Crystal	Space group	System	Theory	Remark	Result	lab value
Ti4Pd15Au	P4/mmm	-	r²SCAN	-	width of the hyperbolic range of photon energy 0.00 eV; chroma C* 4; lightness L* 85; redness a* 1; yellowness b* 3; least plasma energy over polarisations 2.03 eV	-
SrCa2O3	P-3m1	-	HSE	-	volume 15 Å³/atom	-
AgGeAs	C2	-	r2SCAN+rVV10	-	net moment 0.0 μB/atom	-
ZrCu5	F-43m	-	r²SCAN	-	net moment 0.0 μB/atom	-
TiOF	P4/mmm	-	rev-vdW-DF2	-	volume 11 Å³/atom	-
TlScS2	P63/mmc	(0001) slab	r2SCAN+rVV10	-	surface energy 0.3 J/m2	-
Ag2CrO2	P-3m1	-	r²SCAN	-	calculated band gap 0.0 eV	-
BiScO4	P2/c	-	r2SCAN+rVV10	-	density 7.03 g/cm³; energy above competing phases 20 meV/atom; cohesive energy 5.20 eV/atom	-
NaCuO	I4/mmm	-	HSE	-	volume 15 Å³/atom	volume = 15.27 Å³/atom (diffraction)
chalcopyrite BeSiSb2	-	-	r2SCAN+rVV10	-	lattice thermal conductivity along a at 300 K by the Boltzmann equation in r2SCAN 82.06 W/(m K); lattice thermal conductivity along b at 300 K by the Boltzmann equation in r2SCAN 82.06 W/(m K); lattice thermal conductivity along c at 300 K by the Boltzmann equation in r2SCAN 77.02 W/(m K); free path beyond which half of the heat is carried at 300 K by the Boltzmann equation in r2SCAN 304.3 nm; mean lattice thermal conductivity with one isotope of each element at 300 K by the Boltzmann equation in r2SCAN 89.61 W/(m K); share of the heat-carrying phonons' scattering that is by four-phonon collisions at 300 K by the Boltzmann equation in r2SCAN 18.5 %	-
Cu2ZnSiSe4	Pmn21	-	r2SCANh	without LO-TO splitting	top optical phonon 426 cm-1	-
Hf2Zr2O	C2/m	-	GGA-PBEsol	-	volume 18 Å³/atom	-
LiBiPd2O4	P4/nmm	(102) surface	r²SCAN	may be polar	surface energy 0.9 J/m2	-
CdAlSbS	Pmn21	temperature: 300	GGA-PBEsol	-	lattice thermal conductivity in its best direction at 300 K by the Boltzmann equation in PBEsol 8.97 W/(m K); mean lattice thermal conductivity with one isotope of each element at 300 K by the Boltzmann equation in PBEsol 7.82 W/(m K); share of the heat-carrying phonons' scattering that is by four-phonon collisions at 300 K by the Boltzmann equation in PBEsol 16.7 %; free path beyond which half of the heat is carried at 300 K by the Boltzmann equation in PBEsol 268.1 nm; lattice thermal conductivity along a at 300 K by the Boltzmann equation in PBEsol 8.97 W/(m K); lattice thermal conductivity along b at 300 K by the Boltzmann equation in PBEsol 6.56 W/(m K)	-
InSn2BrCl4	I4/mcm	-	r²SCAN	-	density 3.96 g/cm³; energy above competing phases 40 meV/atom; cohesive energy 2.96 eV/atom	-
SrLaO2Br	Cmcm	-	r²SCAN	-	energy of formation -3.2 eV/atom	-